Calculated properties

In the lab, Cu (Fm-3m) shows a longitudinal speed of sound of 4.76 km/s (polycrystal, 295 K) and a transverse speed of sound of 2325 m/s (293 K). In the lab, Cu (fcc, Fm-3m) shows a Poisson's ratio of 0.33 (approximate).
Task: estimate the r2SCAN meta-GGA result for hcp Cu (space group P63/mmc, No. 194).
Answer: elastic tensor component C13 100.6 GPa, elastic tensor component C33 286.5 GPa, elastic tensor component C44 46.08 GPa, ν_H 0.350, polycrystalline longitudinal sound velocity 5.048 km s⁻¹ and shear sound speed (polycrystalline) 2.427 km s⁻¹

Task: estimate the r2SCAN meta-GGA result for HfNbF6 (space group Fm-3m) (remark: doubtful: a missing or small moment may come from starting with too little spin, or none).
Answer: mean density of states in a window of roughly ±0.2 eV centred on E_F 1.345 states/eV per atom, elastic tensor component C11 240.9 GPa, elastic tensor component C12 22.01 GPa and elastic tensor component C44 -3.03 GPa